| Compound | Space group | Theory | Volume [Å3/atom] | lab value |
|---|---|---|---|---|
| monoclinic Ba1 Mn1 Sb1 Se4 | P2_1/c | DFT (r2SCAN) | 31.1 | - |
| SrC2 | R-3m | DFT (r2SCAN) | 16.6 | SrC2 (I4/mmm): volume 19.09 Å³/atom (diffraction) |
| triclinic C2 Cr1 Mg1 O6 | P-1 | r2SCAN+U+rVV10 | 9.6 | - |
| tetragonal Ag1 Fe2 Ge1 | I4/mmm | DFT (r2SCAN) | 14.8 | - |
| monoclinic Cu2 Hf1 O4 | P2_1 | DFT (r2SCAN) | 10.8 | - |
| tetragonal La1 Mn2 | P4/nmm | r2SCAN+rVV10 | 23.6 | - |
| monoclinic Cu2 Hf2 O5 | C2/m | DFT (r2SCAN) | 13.7 | - |
| Zn3TeS2 | P31 | r2SCAN+rVV10 | 22.0 | - |